Benchmark for hemihedrite (Pb10ZnCr6Si2O32F2)

Density
- calculated, DFT (r2SCAN): 6.44 g/cm³
- lab: 6.42 g/cm³ (hemihedrite, single crystal, directly measured)
- lab: 6.43 g/cm³ (hemihedrite, single crystal, X-ray diffraction)

Volume
- calculated, DFT (r2SCAN): 14.87 Å³/atom
- lab: 14.85 Å³/atom (diffraction)